Simulation summary

When NpBi2 [Cmce] is calculated with PBEsol+SOC, the net magnetic moment μ is 1.15 μ_B/atom.

When CoPt3 [C2/m] (↑↓↑↓ spin order) is calculated with AM05, the net magnetic moment μ is 0.00 μ_B/atom. Experiment gives Co0.25Pt0.75 (Pm-3m) a saturation moment per atom of 0.7 μB.